First-principles data

| crystal | space group | system | theory | average volume per atom [Å^3/atom] | measured |
|---|---|---|---|---|---|
| Sn$_{2}$Cd$_{2}$Ir | No. 41 | 1 + 1 superlattice | r2SCAN | 23.3 | - |
| Ti2TaVN2 | P4mm | - | PBEsol | 11.7 | - |
| SrLiP | P-6m2 | - | PET-OMat-S (machine-learned potential) | 22.6 | - |
| YLaN$_{2}$ | No. 123 | 1 + 1 superlattice | r2SCAN | 16.7 | - |
| TiNb | P-3m1 | 2 + 2 superlattice | r2SCAN | 17.9 | - |
| V4MoWMnFe | Pmm2 | 1 + 1 superlattice | SevenNet-0 (machine-learned potential) | 13.2 | - |
| AuCoCaGe$_{2}$ | No. 119 | - | PET-OMat-S (machine-learned potential) | 18.8 | - |
| Au$_{2}$W$_{3}$Ta$_{3}$ | No. 148 | 2 + 2 superlattice | PET-OMAD-S (machine-learned potential) | 16.6 | - |
| Nb2Fe | I4/mmm | - | r2SCAN | 16.0 | - |
| ordered Mo$_{0.5}$W$_{0.5}$Pt$_{2}$ | No. 59 | 2 + 2 superlattice | PET-MAD-S 1.6 (machine-learned potential) | 15.2 | - |
| RhAuCd2In2 | P4mm | 1 + 1 superlattice | PBEsol | 21.7 | - |
| ordered CdSe$_{0.5}$S$_{0.5}$ | No. 156 | 1 + 1 superlattice | PBEsol | 26.5 | - |
| TiCo2Si | Fm-3m | - | r2SCAN | 11.7 | - |
| AgCuPd$_{4}$La$_{4}$ | No. 51 | 2 + 2 superlattice | r2SCAN | 23.9 | - |
| AgBaSb | No. 194 | - | PBEsol | 30.3 | volume = 30.99 Å³/atom (diffraction) |
| ordered PtPdNiAl$_{0.5}$Ga$_{0.5}$ | No. 47 | 2 + 2 superlattice | PBEsol | 13.3 | - |
| HfZrTiN | Cm | 1 + 1 superlattice | BEEF-vdW | 16.5 | - |
| zinc-blende gallium bismuthide | - | - | PBEsol | 31.7 | - |
| Pt2Cu3Ag3 | R-3m | 1 + 1 superlattice | r2SCAN | 14.7 | - |
| RuPdBaSiGe | No. 21 | 1 + 1 superlattice | rSCAN | 21.3 | - |
| PtCoZr$_{4}$ | No. 97 | - | r2SCAN | 19.3 | - |
| Cu3AsSe2S2 | P-42m | 2 + 2 superlattice | MACE-MPA-0 (machine-learned potential) | 20.4 | - |
| TiTaSi$_{4}$ | No. 13 | 2 + 2 superlattice | r2SCAN | 14.2 | - |
| CuPdHf$_{4}$ | No. 65 | - | PBEsol | 18.6 | - |
| ScNiZn | Imma | - | PBEsol | 14.6 | - |
| FeMoV$_{3}$Ti$_{3}$ | No. 146 | 1 + 1 superlattice | HSE06 | 14.4 | - |
| Zr2Ta2SeSTe6 | P3m1 | 1 + 1 superlattice | r2SCAN+D3(BJ) | 27.2 | - |
| SnPtSrSiGe | No. 99 | 1 + 1 superlattice | PBEsol | 21.2 | - |
| CrZnN$_{2}$ | No. 186 | - | SOGGA | 9.0 | - |
| TaCuNiPd | P21/m | 1 + 1 superlattice | r2SCAN | 13.6 | - |
| AgCO$_{3}$ | No. 167 | - | SevenNet-l3i5 (machine-learned potential) | 12.2 | - |
| AgTi$_{3}$ | No. 223 | - | EAM (force field) | 18.3 | AgTi3 (P4/mmm): volume = 17.31 Å³/atom (diffraction) |